DFT results

hexagonal boron nitride, (0001) plane strained biaxially by -0.75%
functional: LDA
atomic volume: 8.5 Å3/atom
experimental value: unstrained BN (P63/mmc): volume 9.04 Å³/atom (diffraction)

ordered Mg0.5Zn0.5O (space group P3m1), uniaxial strain ε = -2% along [0001]
functional: PBE
atomic volume: 12.2 Å3/atom

MgZr2N3Br (space group P4/mmm)
functional: PBEsol
atomic volume: 14.1 Å3/atom

magnesium tungstate (space group Cmcm)
functional: PBEsol+U
atomic volume: 13.3 Å3/atom
experimental value: MgWO4 (P2/c): volume 11.00 Å³/atom (diffraction)

TiRuCoNi (space group F-43m)
functional: PBEsol
atomic volume: 12.5 Å3/atom

GeSi5N8 (space group Pm), -0.75% biaxial strain in the (001) plane
functional: PET-OMAD-S (machine-learned potential)
atomic volume: 10.7 Å3/atom

ordered ZnS0.6Se0.4 (space group R3m), 1 GPa
functional: PBEsol
atomic volume: 20.2 Å3/atom

Ruddlesden-Popper Sr2ZrO4
functional: revTPSS
atomic volume: 15.6 Å3/atom